Within r²SCAN, GaPt3Si4 (space group P63/mmc) is found to have a net spin moment of 0.00 μB per atom.
Sc2W3N6 (space group P63/mcm) was studied in r²SCAN, where its formation energy per atom equals -1.31 eV per atom.
Au3LuSb4Sm2 (space group I-42d) was studied in r²SCAN, where its volume per atom equals 24.5 Å³ per atom.
Within r²SCAN, Ba2Ca(O2)3 (space group C2/c) is found to have a formation energy per atom of -2.08 eV per atom.
H6MoO6Y6 (space group R-3) was studied in r²SCAN+rVV10, where its net spin moment equals 0.00 μB per atom.
Within r²SCAN, Bi11CmO12(SO3)6 (space group P1) is found to have a theoretical bandgap energy of 2.71 eV.
A (210)-oriented surface of Be2CuIr (space group Fm-3m) was studied in r²SCAN, where its electron work function equals 4.67 eV.
Measurements on O4PTl (Cmcm) find a volume of 12.73 Å³/atom (diffraction). Within r²SCAN+rVV10, O4PTl (space group Pnma) is found to have a volume per atom of 13.2 Å³ per atom.
The (21-30) surface of Ca3SbN (space group P63/mmc) was studied in r²SCAN (remark: may be polar), where its surface formation energy equals 1.00 J m-2.
F2ISb (space group Pmn21) was studied in r²SCAN+rVV10, where its formation energy per atom equals -1.71 eV per atom.
Within r²SCAN, a (103)-oriented surface of Mo4Si7 (space group P-4c2) (remark: perhaps lowered by a distortion) is found to have a surface formation energy of 1.91 J m-2.
Within r²SCAN, the (001) surface of LaNiB (space group P4/nmm) is found to have a surface formation energy of 0.50 J m-2.